First-principles data

| Compound | Symmetry | Method | Calculated direct band gap [eV] | experiment |
|---|---|---|---|---|
| Cs2SrPbSn3 | P21/m | hybrid DFT (HSE06) | 1.40 | - |
| half-Heusler LiAlSn | - | hybrid DFT (HSE06) | 1.71 | - |
| Li5SiN3 | Imm2 | hybrid DFT (HSE06) | 3.64 | - |
| TlVF6 | P42/mcm | hybrid DFT (HSE06) | 2.91 | - |
| LiBO2 | R-3m | DFT (r2SCAN) | 9.24 | LiBO2 (P21/c): optical gap 7.56 eV (vacuum-UV transmission cutoff) |
| BaPb2Cl6 | P-6 | hybrid DFT (HSE06) | 4.68 | - |
| B2C | P4/mmm | hybrid DFT (HSE06) | 2.72 | - |
| double perovskite NaBa2IO6 | - | hybrid DFT (HSE06) | 4.39 | - |